DFT results

When corundum-type In2O3 (space group R-3c) is calculated with HSE06@PBE, the calculated widest gap near the Fermi level is 2.397 eV and the calculated gap between filled and empty levels is 2.397 eV. Experiment gives it an optical gap of 3.08 eV (rhombohedral (corundum-type), from the matched diffraction card and hexagonal indexing, powder, UV-visible absorption).
We ran HSEsol on TiO2 (space group Fd-3m) and found that its calculated widest gap near the Fermi level is 4.856 eV and its calculated gap between filled and empty levels is 4.856 eV. In the lab, TiO2 (phase not stated) shows a band gap of 3.0 eV (bulk).
We ran DFT-PBE on neutral V_Hg in cesium mercury fluoride CsHgF3 (space group P4/mmm, tetragonal) (biaxial ε∥ = -1.2% on (001), 30 atoms/cell) and found that its calculated widest gap near the Fermi level is 1.824 eV and its calculated gap between filled and empty levels is 0.000 eV.
We ran HSEsol on Si_Ge in TiMg2GeO6 (space group R3, rhombohedral) (1 out of 4) and found that its calculated widest gap near the Fermi level is 5.019 eV and its calculated gap between filled and empty levels is 5.019 eV.
We ran mBJ on Bi substituting for Te in rock-salt PbTe (space group Fm-3m) (1 in 16) and found that its calculated widest gap near the Fermi level is 0.837 eV and its calculated gap between filled and empty levels is 0.000 eV. In the lab, undoped PbTe (cubic, Fm-3m) shows a band gap of 0.29 eV (300 K).
We ran HSE06@PBE on a neutral Al antisite on the Cl site in AlCl3 (space group R-3c) (32-atom simulation cell) and found that its calculated widest gap near the Fermi level is 2.730 eV and its calculated gap between filled and empty levels is 2.730 eV.
We ran DFT-PBE on neutral V_O (site 2 of 2) in ordered Hf0.25Zr0.25Ti0.5O2 (space group I-4m2, tetragonal) (36-atom simulation cell) and found that its calculated widest gap near the Fermi level is 2.702 eV and its calculated gap between filled and empty levels is 0.617 eV.
We ran HSE06@PBE on ordered Hf0.5Zr0.5O2 (space group Pc, monoclinic) and found that its calculated widest gap near the Fermi level is 5.710 eV and its calculated gap between filled and empty levels is 5.710 eV.
When GaAlB2N4 (space group R3m) is calculated with DFT-PBEsol, the calculated widest gap near the Fermi level is 2.585 eV and the calculated gap between filled and empty levels is 2.585 eV.
When 1T-hafnium(IV) selenide (space group P-3m1, trigonal) is calculated with PW91, the calculated widest gap near the Fermi level is 0.272 eV and the calculated gap between filled and empty levels is 0.272 eV. When it is measured, the band gap is 1.1 eV.
We ran HSE03 on Te substituting for Br in vacancy-ordered double perovskite Rb2SnBr6 (space group Fm-3m) (16.7% Te) and found that its calculated widest gap near the Fermi level is 1.641 eV, its calculated gap between filled and empty levels is 0.000 eV, its net spin moment of the cell is 1.016 μB and its largest spin moment on one atom is 0.500 μB.
We ran PBE0 on a neutral O vacancy (2-fold site) in Li2CrO4 (space group Cmcm) (28-atom cell) (remark: doubtful) and found that its calculated widest gap near the Fermi level is 1.838 eV.
When neutral O_i in aluminium arsenate (space group I-4, tetragonal) (30-atom simulation cell) is calculated with DFT-PBEsol, the calculated widest gap near the Fermi level is 2.893 eV and the calculated gap between filled and empty levels is 2.893 eV.
When Ga2Al2GeO8 (space group Cm) is calculated with HSE06@PBE, the calculated widest gap near the Fermi level is 4.911 eV and the calculated gap between filled and empty levels is 4.911 eV.
When neutral H_i in Na3Cl2I (space group P-3m1, trigonal) (+2.4% biaxial strain in the (0001) plane of the ordered structure, 24-atom supercell) is calculated with DFT (LDA) (remark: doubtful), the calculated widest gap near the Fermi level is 1.126 eV.
We ran PBEsol+D3(BJ)+U on neutral Cu_Al in chalcopyrite copper aluminum sulfide (32-atom simulation cell) (remark: doubtful: the moment doesn't fit the electron count, so bands are partly filled on this k-mesh) and found that its calculated widest gap near the Fermi level is 2.183 eV and its calculated gap between filled and empty levels is 0.000 eV. Experiment gives undoped CuAlS2 (chalcopyrite, I-42d) a band gap of 3.5 eV (direct).
When S substituting for N (site 2 of 6) in InAlN2 (space group P3m1) (1 in 18) is calculated with LAK, the calculated widest gap near the Fermi level is 0.904 eV and the calculated gap between filled and empty levels is 0.000 eV. Experimentally, Al0.5In0.5N (alloy, wurtzite, P63mc) has an optical gap of 2.56 eV (film, sputtered on sapphire, degenerate n-type 10^20-10^21 cm-3, Burstein-Moss shifted).
We ran PBEsol+D3 on neutral H_i in willemite-II trisilicon tetranitride (28-atom simulation cell) and found that its calculated widest gap near the Fermi level is 3.762 eV and its calculated gap between filled and empty levels is 0.000 eV. As measured, undoped Si3N4 (amorphous) has a band gap of 5.0 eV (approximate value).
When ordered Ga0.2Al0.8N (space group C2/m, monoclinic) is calculated with PBE0, the calculated widest gap near the Fermi level is 5.390 eV and the calculated gap between filled and empty levels is 5.390 eV.
We ran DFT-r2SCAN on a neutral Sn-on-Si antisite (next to 2 Ge and 2 Si) in Si4Ge3Sn (space group P1) (32-atom cell) and found that its calculated widest gap near the Fermi level is 0.438 eV and its calculated gap between filled and empty levels is 0.438 eV.
We ran HSE06@PBE on Mo2SBr2 (space group Cmcm, orthorhombic) and found that its calculated widest gap near the Fermi level is 1.825 eV and its calculated gap between filled and empty levels is 1.825 eV. Experiment gives Mo2SBr2 (Cmcm) a band gap of 1.64 eV (single crystal, direct, freshly cleaved bulk crystal surface, p-type, scanning tunneling spectroscopy).
When the gallium scandium nitride Ga2ScN3 (space group P63mc, hexagonal) is calculated with revPBE, the calculated widest gap near the Fermi level is 2.134 eV and the calculated gap between filled and empty levels is 2.134 eV.
When Sn2Si5Ge7 (space group Cm, monoclinic) is calculated with DFT-r2SCAN, the calculated widest gap near the Fermi level is 0.210 eV and the calculated gap between filled and empty levels is 0.210 eV.
We ran BLYP on neutral Sb_Te (site 2 of 6) in a sheet of BiSb3Te6 (20-atom simulation cell) and found that its calculated widest gap near the Fermi level is 0.734 eV and its calculated gap between filled and empty levels is 0.000 eV.